Simulation summary

At the LAK level, tetragonal SnTa2CGe2 (I-4m2, No. 119) shows a V/N of 22 A^3/atom.
At the DFT (PBE) level, trigonal Hf4CNS2 (P-3m1, No. 164) shows a V/N of 15 A^3/atom.
According to PET-OMat-S (machine-learned potential), tetragonal Hf2N (P42/mnm, No. 136) has a V/N of 16 A^3/atom.
According to PET-OMat-S (machine-learned potential), rhombohedral MgHgZn3S5 (R3m, No. 160) has a V/N of 22 A^3/atom.
At the MACE-MPA-0 (machine-learned potential) level, TiNbVN3 (Imm2) shows a V/N of 10 A^3/atom.
According to DFT (PBEsol), orthorhombic BaPbHfZrO6 (Pmmm, No. 47) (-2% uniaxial strain along [010]) has a V/N of 14 A^3/atom.
According to DFT (PBEsol), tetragonal Sc2Pd3Al3 (P-4m2, No. 115) (+1.5% biaxial strain in the (001) plane) has a V/N of 16 A^3/atom.
At the DFT (PBE) level, zinc-blende GaAs (F-43m) (+2% biaxial strain in the (001) plane) shows a V/N of 25 A^3/atom. In experiments on unstrained GaAs (F-43m), the volume is 22.59 Å³/atom (diffraction).
At the DFT (r2SCAN) level, cubic PbTiO3 (started as Pmmm) shows a V/N of 12 A^3/atom. Experiment gives PbTiO3 (P4mm) a volume of 12.63 Å³/atom (diffraction).
At the DFT (PBE) level, NiGe (P213) shows a V/N of 13 A^3/atom. As measured, NiGe (Pnma) has a volume of 13.40 Å³/atom (diffraction).
At the PBE+D3(BJ) level, W5S6Se4 (Cm) (-2.4% biaxial strain in the (001) plane) shows a V/N of 18 A^3/atom.
At the rigid-ion Morse (force field) level, Ge3SiO8 (C2/m) (-1.6% uniaxial strain along [100]) shows a V/N of 9 A^3/atom.
According to SCAN, AgI (Fm-3m) has a V/N of 28 A^3/atom. As measured, AgI (P6mm) has a volume of 34.45 Å³/atom (diffraction).
At the CHGNet 0.3.0 (machine-learned potential) level, spinel Sc2CdS4 shows a V/N of 23 A^3/atom.
According to DFT (r2SCAN), monoclinic Si8C5Ge3 (Pm, No. 6) (at 5 GPa) has a V/N of 13 A^3/atom.
According to DFT (PBE), Co2Au2In3Al3 (Pm) (-2.4% biaxial strain in the (001) plane) has a V/N of 18 A^3/atom.
At the GFN1-xTB (tight binding) level, tetragonal SnSiGe2 (P-4m2, No. 115) shows a V/N of 25 A^3/atom.
According to DFT (r2SCAN), hexagonal Cd2Sn (P63/mmc, No. 194) (at 6 GPa) has a V/N of 22 A^3/atom.
At the DFT (PBEsol) level, spinel MgRh2O4 shows a V/N of 11 A^3/atom. Experimentally, MgRh2O4 (Fd-3m) has a volume of 11.08 Å³/atom (diffraction).
According to DFT-LDA, InSbSe2Te (R3m) has a V/N of 26 A^3/atom.
At the SevenNet-0 (machine-learned potential) level, trigonal HfWN (P31m, No. 157) (+0.8% biaxial strain in the (11-20) plane) shows a V/N of 14 A^3/atom.
According to DFT (PBEsol), monoclinic Fe3Ni2 (C2/m, No. 12) has a V/N of 11 A^3/atom.
At the MACE-MPA-0 (machine-learned potential) level, BiAlO3 (C2/m) shows a V/N of 13 A^3/atom.
According to DFT (PBEsol), CsMgF3 (Pm-3m) (+2.4% biaxial strain in the (001) plane) has a V/N of 15 A^3/atom.